CsO (space group Cmce) / r²SCAN+D3(BJ)-ATM / theoretical band gap 2.31 eV
trigonal AgNi2InSb (space group P3m1) / DFT (LDA) / average DOS within approximately ±0.2 eV of the Fermi level 0.347 states/eV per atom
monoclinic Rb3Bi3Te2SSe3 (space group Cm) / DFT-r2SCAN / formation enthalpy -0.83 eV/atom
orthorhombic K2PtS2 (space group Cmc2_1) / DFT-r2SCAN / maximum first-shell bond length around potassium 4.198 Å
orthorhombic WRuCu2 (space group Cmcm) / DFT-PBEsol / lowest optical-branch frequency at the BZ center (negative for an imaginary mode) 36.46 cm-1
rhombohedral Sb2S2Se (space group R-3m), P = 3 GPa / optPBE-vdW (remark: without LO-TO splitting) / highest-frequency Γ mode without LO–TO splitting 278 cm-1
monoclinic Cd3Ga3Sb3SeS2 (space group Cm) / mBEEF (remark: doubtful: it includes the strain energy of another functional's geometry) / mixing energy relative to CdGaSbSe and CdGaSbS in the R3m structure 0.499 meV atom⁻¹
CdRuF6 (space group R-3) / DFT-r2SCAN / maximum site-projected spin moment 1.325 μB
2H-copper aluminum oxide (space group P6_3/mmc), ε_biax = -1% in the (11-20) plane / DFT-PBEsol / cell volume per atom 9.9 A^3/atom [experimental value: unstrained CuAlO2 (P63/mmc): volume 9.99 Å³/atom (diffraction)]
monoclinic Rb2ThAu2Te4 (space group C2/m) / DFT-r2SCAN / direction-averaged hole mass mh (harmonic mean) 0.389 m_e / G_Hill 7.40 GPa / polycrystalline Young's modulus (Hill) 19.65 GPa / Hill-averaged Poisson ratio 0.327 / polycrystalline longitudinal sound velocity 2.091 km/s
Cs5CuAs2 (space group R-3m) / DFT-r2SCAN / mass density 4.661 g cm⁻³ / average distance from each atom to its closest neighbor 3.198 Å / cell parameter a 6.235 Å / c-axis lattice parameter 27.88 Å / ⟨dNN⟩ for As 2.322 Å
BaPbTi3O8 (space group Cm) / DFT-PBEsol / bulk elastic modulus 91 GPa
Mg3Ca (space group Pm-3m) / DFT-PBEsol / Hill-averaged Poisson ratio 0.266 / polycrystalline longitudinal sound velocity 5.503 km/s / transverse wave speed cT in a polycrystalline solid 3.108 km/s / elastic Debye temperature θD 345.6 K
MgNbPt2 (space group P4/mmm) / DFT-HSE06 / average DOS within approximately ±0.2 eV of the Fermi level 0.268 states/eV per atom / average band velocity magnitude at EF 7.959 10⁵ m/s
BeCd2ZnS4 (space group R3m), -2.4% uniaxial strain along [11-20] / PET-OMAD-S+D3(BJ) (machine-learned potential) / E(ε) − E(0) 2.412 meV atom⁻¹ / uniaxial stress (tension positive) -1.621 GPa
rhombohedral ordered Sc0.5In0.25Al0.25N (space group R-3m), ε_biax = +0.75% in the (0001) plane / DFT-r2SCAN (remark: without LO-TO splitting) / highest-frequency Γ mode without LO–TO splitting 683 cm-1
Mg3HgTe4 (space group Pm), on the lattice of Cd3HgTe4 / GW (G₀W₀@PBEsol) / theoretical Eg (direct) 1.787 eV
trigonal PdAuIn2 (space group P-3m1), ε_biax = +1.5% in the (0001) plane / PET-OMat-S (machine-learned potential) / lowest optical-branch frequency at the BZ center (negative for an imaginary mode) 72.71 cm-1
SnSi3 (space group P2/m) / DFT-r2SCAN / transverse wave speed cT in a polycrystalline solid 3.791 km/s / elastic Debye temperature θD 436.6 K
tetragonal Ta2WMo2 (space group I4mm) / PET-OMat-S (machine-learned potential) / bulk elastic modulus 238 GPa
tetragonal MgAuP (space group P4/nmm) / DFT-PBEsol / lowest optical-branch frequency at the BZ center (negative for an imaginary mode) -105.7 cm-1
ZrRhSb (space group F-43m), +1.5% biaxial strain in the (110) plane, other dimensions held / DFT-HSE06 / theoretical band gap 1.43 eV
rhombohedral CrMo3Ru2 (space group R-3m), ε_biax = +1.2% in the (11-20) plane / DFT-HSE06 / average DOS within approximately ±0.2 eV of the Fermi level 0.532 states/eV per atom / E(ε) − E(0) 6.125 meV atom⁻¹ / ⟨σ∥⟩ (tension positive) 5.535 GPa
monoclinic Cs2HOCl (space group P2_1/m) / DFT (LDA) (remark: doubtful: it includes the strain energy of another functional's geometry) / formation enthalpy -1.77 eV/atom